First-principles data

orthorhombic AgCuO [Cmme], +2% uniaxial strain along [001], other dimensions held / PBEsol / total energy per atom referenced to zero strain: 1.022 meV per atom / uniaxial stress (+ tensile, − compressive): 1.401 GPa
Zr2Au2In [P4/mbm] / MACE-MPA-0 (machine-learned potential) / enthalpy of formation: -0.48 eV per atom
orthorhombic YNbO4 [Cmmm] / PBE / lowest optical phonon frequency at Γ (imaginary shown as negative): -212.2 cm-1
tetragonal ordered Hf0.25Zr0.75O2 [P-4m2], +2.25% shear strain between [001] and [110] / PBE / calculated band-gap energy: 4.13 eV
Zn6S5Se [P-4m2], +1.5% uniaxial strain along [110] / Stillinger-Weber (force field) / total energy per atom referenced to zero strain: 0.854 meV per atom / uniaxial stress (+ tensile, − compressive): 0.900 GPa
tetragonal Li5AgO2S [P4/mmm] / MACE-MPA-0 (machine-learned potential) / bulk modulus B: 56 GPa
trigonal ordered ZnS0.25Se0.25Te0.5 [P3m1] / MACE-MPA-0 (machine-learned potential) / cell volume per atom: 25.8 Å^3/atom
trigonal TiO2 [P3_121] / Buckingham (force field) / energy relative to the rutile phase: 517.9 meV per atom
cubic CsRbAgInF6 [F-43m] / PET-MAD-S 1.6 (machine-learned potential) / enthalpy of formation: -2.64 eV per atom
rhombohedral ordered Ga0.2Al0.8P [R3m] / r2SCAN / electron effective mass: 0.33 m₀
wurtzite InSb [P63mc], +0.75% shear strain between [0001] and [11-20] / r2SCAN / total energy per atom referenced to zero strain: 0.101 meV per atom / shear stress component: 0.123 GPa
ferroelectric orthorhombic HfO2, -2.4% biaxial strain in the (001) plane / PBE / total energy per atom referenced to zero strain: 19.57 meV per atom / average in-plane stress (tensile positive): -11.64 GPa
tetragonal Sn2Zn3As2O2 [I4/mmm] / PBE (remark: doubtful) / average DOS within approximately ±0.2 eV of the Fermi level: 0.055 states/eV per atom
tetragonal HfCrC2 [P4/mmm] / r2SCAN (remark: not the ground state) / cell volume per atom: 11.0 Å^3/atom
cubic perovskite CsCdF3 [Pm-3m], -1% biaxial strain in the (001) plane / PBEsol (remark: without LO-TO splitting) / top zone-centre optical mode: 409 cm-1
AlN, at 10 GPa / MACE-MPA-0+D3(BJ) (machine-learned potential) / bulk modulus B: 231 GPa; vs expt.: AlN (P63mc) at ambient pressure: bulk modulus 200 GPa (polycrystal, ultrasonic)